Calculated properties

ordered MgS$_{0.5}$Te$_{0.5}$ in P3m1, trigonal (uniaxial strain ε = -2% along [0001]) was studied in DFT-PBEsol (remark: without LO-TO splitting), where its highest zone-center phonon frequency equals 365 cm⁻¹.

TiFeCoIn in F-43m was studied in DFT-r2SCAN (remark: without LO-TO splitting), where its highest zone-center phonon frequency equals 258 cm⁻¹.

AuCa$_{3}$N in Pm$\bar{3}$m, cubic (uniaxial strain ε = -2.4% along [001]) was studied in DFT-r2SCAN (remark: without LO-TO splitting), where its highest zone-center phonon frequency equals 400 cm⁻¹.

Within DFT-HSE06, BiIn$_{2}$Se in R$\bar{3}$m, rhombohedral (remark: without LO-TO splitting) is found to have a highest zone-center phonon frequency of 113 cm⁻¹.

Within DFT-r2SCAN, ordered Si$_{0.25}$Ge$_{0.75}$O$_{2}$ in P2/m, monoclinic (remark: without LO-TO splitting) is found to have a highest zone-center phonon frequency of 894 cm⁻¹.

barium carbide (BaC$_{2}$) in C2/m, monoclinic (with the lattice vectors of CaC$_{2}$) was studied in vdW-DF3-opt1 (remark: doubtful: a control may not isolate what it is meant to, or may not be quite as described; without LO-TO splitting), where its highest zone-center phonon frequency equals 1966 cm⁻¹. When unstrained BaC2 (I4/mmm) is measured, the highest zone-centre phonon is 1831 cm⁻¹ (powder, Raman).

Within rev-vdW-DF2, Al$_{2}$RhNb in P4/mmm, tetragonal (remark: without LO-TO splitting) is found to have a highest zone-center phonon frequency of 368 cm⁻¹.

Nb5Ga in Cmmm was studied in DFT-r2SCAN (remark: without LO-TO splitting), where its highest zone-center phonon frequency equals 241 cm⁻¹.

YMgNS in P4/mmm, tetragonal was studied in DFT (LDA) (remark: without LO-TO splitting), where its highest zone-center phonon frequency equals 392 cm⁻¹.

Ga$_{3}$InPt$_{4}$Ge$_{4}$ in P$\bar{4}$3m, cubic was studied in DFT-r2SCAN (remark: without LO-TO splitting), where its highest zone-center phonon frequency equals 205 cm⁻¹.

MgAg$_{2}$GeS$_{2}$Se$_{2}$ in Fmm2, orthorhombic was studied in PET-OMAD-S (machine-learned potential) (remark: without LO-TO splitting), where its highest zone-center phonon frequency equals 342 cm⁻¹.

ScCdGa in P-6m2 was studied in PET-OMat-S (machine-learned potential) (remark: without LO-TO splitting), where its highest zone-center phonon frequency equals 192 cm⁻¹.

Within PET-OMat-S (machine-learned potential), Cu$_{3}$AsTe$_{4}$ in I$\bar{4}$2m, tetragonal (remark: without LO-TO splitting) is found to have a highest zone-center phonon frequency of 183 cm⁻¹.

Zn6SnO8 in Fm-3m was studied in rigid-ion Morse (force field) (remark: without LO-TO splitting), where its highest zone-center phonon frequency equals 832 cm⁻¹.

Within DFT (LDA), Mg4NiRh in Cmmm (remark: without LO-TO splitting) is found to have a highest zone-center phonon frequency of 323 cm⁻¹.

Within DFT-r2SCAN, Cd$_{3}$BeS$_{4}$ in I$\bar{4}$2m, tetragonal (remark: without LO-TO splitting) is found to have a highest zone-center phonon frequency of 486 cm⁻¹.

AlGa$_{3}$PAs$_{3}$ in Amm2, orthorhombic was studied in DFT-PBEsol (remark: without LO-TO splitting), where its highest zone-center phonon frequency equals 374 cm⁻¹.

Within DFT-PBEsol, FeVNb in Imma, orthorhombic (+1.2% equibiaxial strain in (010)) (remark: without LO-TO splitting) is found to have a highest zone-center phonon frequency of 374 cm⁻¹.

Cd$_{3}$Zn$_{2}$SSe$_{4}$ in Imm2, orthorhombic (+1.5% equibiaxial strain in (001)) was studied in PET-OMAD-S+D3(BJ) (machine-learned potential) (remark: without LO-TO splitting), where its highest zone-center phonon frequency equals 295 cm⁻¹.

Within DFT-r2SCAN, tribarium silicate (Ba$_{3}$SiO$_{5}$) in I4/mcm, tetragonal (remark: without LO-TO splitting) is found to have a highest zone-center phonon frequency of 899 cm⁻¹.

Within DFT-r2SCAN, BiAlMg$_{2}$O$_{6}$ in R3, rhombohedral (remark: without LO-TO splitting) is found to have a highest zone-center phonon frequency of 637 cm⁻¹.

AuLuO$_{2}$ in P6$_{3}$/mmc, hexagonal was studied in DFT-HSE06 (remark: without LO-TO splitting), where its highest zone-center phonon frequency equals 697 cm⁻¹.

SnZr$_{2}$Mg in P4/mmm, tetragonal was studied in DFT-r2SCAN (remark: without LO-TO splitting), where its highest zone-center phonon frequency equals 267 cm⁻¹.

Within PET-MAD-S 1.6 (machine-learned potential), Mg3Be3Se4Te2 in P3m1 (on the lattice of Cd3Be3Se4Te2) (remark: without LO-TO splitting) is found to have a highest zone-center phonon frequency of 516 cm⁻¹.